First-principles data

Experiment gives undoped CuInTe2 (I-42d) a band gap of 1.06 eV.
Q: What does HSE06 give for a Sc atom occupying a Cu lattice site in chalcopyrite copper indium ditelluride (1 of 8 replaced) (remark: doubtful: the moment doesn't fit the electron count, so bands are partly filled on this k-mesh)?
A: The calculated maximum gap around the Fermi energy is 0.715 eV, the calculated gap between the highest occupied and lowest unoccupied levels is 0.000 eV, the M_tot per cell is 0.734 μ_B and the maximum spin magnetic moment on a single atom is 0.269 μ_B.

Q: What does r2SCAN give for a neutral Y vacancy (16-fold site) in intermetallic Y4Ni2InSn4 (P-1) (supercell size: 33 atoms, reference: pure elements)?
A: The energy of formation is 3.19 eV.